MACE-MPA-0 (machine-learned potential) run on Cd3InGaSnO8 in Cm finished: volume = 14.1 Å³ per atom
PET-OMAD-S+D3(BJ) (machine-learned potential) run on ordered Al0.6In0.2Ga0.2As in Pm, No. 6 finished: volume = 23.1 Å³ per atom
LAK run on ordered Sn0.5Si0.5Pb in P3m1, No. 156 finished: volume = 36.9 Å³ per atom
CHGNet 0.3.0 (machine-learned potential) run on TiAl3-type VPd3 finished: volume = 14.8 Å³ per atom [experiment: volume = 14.34 Å³/atom (diffraction)]
MACE-MPA-0 (machine-learned potential) run on Ti3Co3SiGe2 in P-6, No. 174 finished: volume = 13.5 Å³ per atom
GGA-PBEsol run on zinc-blende CdS in F-43m, No. 216 finished: volume = 24.8 Å³ per atom [experiment: volume = 24.81 Å³/atom (diffraction)]
PBE+D3 run on ordered Cs0.5Rb0.5O3Cl in R3m, No. 160 (remark: doubtful: it relaxed to a cell whose proportions differ from the given one's by over 8%) finished: volume = 18.8 Å³ per atom
PET-OMAD-S (machine-learned potential) run on ordered InSb0.25As0.75 in P-43m, No. 215 finished: volume = 29.8 Å³ per atom
GGA-PBE run on Rh-Co-Cu-Ni compound RhCoCuNi in Pmm2, No. 25 finished: volume = 12.2 Å³ per atom
SevenNet-l3i5 (machine-learned potential) run on eta-AuSn4 in Ccce, No. 68 finished: volume = 26.3 Å³ per atom [experiment: AuSn4 (Aea2): volume = 24.84 Å³/atom (diffraction)]
vdW-DF run on SrCu2Sb2 in P4/nmm finished: volume = 24.8 Å³ per atom
GGA-PBE run on Si5C3Sn2 in Cm, No. 8 finished: volume = 16.4 Å³ per atom
LDA run on PbBrI in R3m, No. 160 finished: volume = 35.9 Å³ per atom
SevenNet-0 (machine-learned potential) run on HfSiSn2O8 in Immm, No. 71 finished: volume = 11.5 Å³ per atom
GGA-PBE run on PdTeSe in P3m1, No. 156 finished: volume = 22.7 Å³ per atom
r²SCAN run on InAlGaSbAs2 in C2 finished: volume = 26.6 Å³ per atom
GGA-PBEsol run on ordered Ge0.5Sn0.25Si0.25O2 in P1, No. 1 finished: volume = 15.7 Å³ per atom
PET-OMat-S (machine-learned potential) run on Ni-Zn-Al compound NiZnAl4 in I422, No. 97 finished: volume = 15.0 Å³ per atom
MACE-MPA-0 (machine-learned potential) run on Pt-Zn compound PtZn in C2/m, No. 12 finished: volume = 14.6 Å³ per atom [experiment: PtZn (P4/mmm): volume = 14.40 Å³/atom (diffraction)]
GGA-PBEsol run on TlAlSe2 (thallium aluminum selenide) in I4/mcm, No. 140 finished: volume = 25.2 Å³ per atom
MACE-MPA-0 (machine-learned potential) run on Na3BiO4 (sodium bismuth oxide) in P2/c, No. 13 finished: volume = 13.7 Å³ per atom [experiment: volume = 13.08 Å³/atom (diffraction)]
GGA-PBE run on In5NP2As2 in R3m, No. 160 finished: volume = 25.5 Å³ per atom
rev-vdW-DF2 run on MoSeTe in P63mc, No. 186 finished: volume = 22.9 Å³ per atom
GGA-PBE run on RuNiGe4 (ruthenium nickel germanide) in R-3m, No. 166 finished: volume = 16.9 Å³ per atom